DFT results

Crystal  Symmetry  System  Method  Result  measured
trigonal Mo2ZrO8  P-3m1, No. 164  at a pressure of 1.5 GPa  r2SCAN0  calculated minimum vertical band gap 5.651 eV  -
Al6N5As  R3  -  rSCAN  calculated minimum vertical band gap 2.725 eV  -
trigonal SnAl2CdO6  P-3m1, No. 164  (0001) biaxial strain, ε = -2%  HSE06 hybrid DFT  calculated minimum vertical band gap 0.688 eV  -
FeNb2S6  Cm  +1.6% uniaxial strain along [010]  r2SCAN+rVV10  calculated minimum vertical band gap 1.271 eV  -
orthorhombic NaCs3Te4  Immm, No. 71  ε_[001] = -1.6%, uniaxial  B1WC  calculated minimum vertical band gap 1.655 eV  -
tetragonal AgPdK5O2  P4/mmm, No. 123  ε_[001] = +2%, uniaxial  GAM  calculated minimum vertical band gap 0.245 eV  -
monoclinic SnSi3Te8  C2, No. 5  -  HSE06 hybrid DFT  calculated minimum vertical band gap 1.808 eV  -
trigonal Al2Cd2Se3Te2  P-3m1, No. 164  +3% equibiaxial strain in (0001), other strain components zero  r2SCAN0  calculated minimum vertical band gap 2.866 eV  -
Ba4CaTe5  R-3m  -  evGW@r2SCAN  calculated minimum vertical band gap 3.343 eV  -
tetragonal CdAg2SiO4  I-4, No. 82  -  HSE06 hybrid DFT  calculated minimum vertical band gap 2.192 eV  -
rhombohedral HgCdSSe  R3m, No. 160  -  HSE06 hybrid DFT  calculated minimum vertical band gap 0.652 eV  -
CaPdCl6  R-3m  on the lattice of SrPdCl6  rev-vdW-DF2  calculated minimum vertical band gap 0.551 eV  -
monoclinic Zn4S2SeTe  Pm, No. 6  (001) biaxial strain, ε = -0.8%  GW (G0W0@r2SCAN)  calculated minimum vertical band gap 1.892 eV  -
monoclinic SnSSe  C2/m, No. 12  -  BEEF-vdW  calculated minimum vertical band gap 1.174 eV  -
orthorhombic C2H2N2O  Pnma, No. 62  -  r2SCAN-L  calculated minimum vertical band gap 3.995 eV  -
monoclinic Ag2CO3  P21/m, No. 11  -  DD-r2SCANH  calculated minimum vertical band gap 3.671 eV  -
monoclinic Pt2K2RbCsTe4  C2, No. 5  (010) biaxial strain, ε = +1%  HSE06 hybrid DFT  calculated minimum vertical band gap 2.006 eV; elastic strain energy 1.470 meV atom⁻¹; average of the two in-plane principal stresses (tension taken as positive) 0.657 GPa  -
fergusonite NbYO4  C2/c, No. 15  [100], [010] shear strain component = +3.38%  HSE06 hybrid DFT  calculated minimum vertical band gap 5.462 eV; reciprocal of the direction-averaged inverse hole effective mass 1.725 m₀; elastic strain energy 2.465 meV atom⁻¹; σ_shear 1.867 GPa  unstrained NbYO4 (C2/c): band gap 4.1 eV
monoclinic In2Ag2S3Te  C2, No. 5  -  M06  calculated minimum vertical band gap 1.729 eV  -
trigonal La2STeH2  P-3m1, No. 164  +3% strain along [1-100], no Poisson relaxation  HSE06 hybrid DFT  calculated minimum vertical band gap 2.494 eV; reciprocal of the direction-averaged inverse hole effective mass 0.675 m₀; elastic strain energy 7.456 meV atom⁻¹; uniaxial normal stress (compression negative) 3.944 GPa  -
C2ClNO  P-1  at 0.5 GPa  rev-vdW-DF2  calculated minimum vertical band gap 3.078 eV  -
C18H14O2Te2  P-1  -  DFT-LDA  calculated minimum vertical band gap 0.816 eV  -
Kr  P63/mmc  -  r2SCAN+D3(BJ)  calculated minimum vertical band gap 8.081 eV  Kr (solid, Fm-3m): band gap 11.7 eV (from Wannier series limit, n=2 and 3 lines, optical exciton series)
Pb3Sn3SSe5  P3m1  -  M06-SX  calculated minimum vertical band gap 0.443 eV  -
orthorhombic C4H6O2  Fdd2, No. 43  at a pressure of 2 GPa  HSE06+D3  calculated minimum vertical band gap 6.371 eV  -
trigonal Al2ScLaO6  P-3m1, No. 164  -  GGA-PBEsol  calculated minimum vertical band gap 3.888 eV  -
InSe  -  sheet, +1.6% uniaxial strain along a shortest lattice vector, other dimensions held  PBE0@PBE  calculated minimum vertical band gap 2.776 eV  -
orthorhombic LiCN  Pmmn, No. 59  -  DD-r2SCANH  calculated minimum vertical band gap 8.696 eV  -
tetragonal AuCuK2Cl6  I4/mmm, No. 139  -  HSE06 hybrid DFT  calculated minimum vertical band gap 1.252 eV  -
rhombohedral KF2H  R-3m, No. 166  -  r2SCAN+rVV10  calculated minimum vertical band gap 7.417 eV  -
hexagonal GaP  -  at a pressure of 6 GPa  HSE06 hybrid DFT  calculated minimum vertical band gap 2.360 eV; reciprocal of the direction-averaged inverse hole effective mass 0.299 m₀  GaP (F-43m) at ambient pressure: hole mass 0.5 m_e (mean value); GaP (P63mc): band gap 2.19 eV (nanostructure, film, 10 K, photoluminescence excitation)
monoclinic C4H4N8O2  P21/c, No. 14  at a pressure of 4.5 GPa  HSE06+D3(BJ)  calculated minimum vertical band gap 3.419 eV  -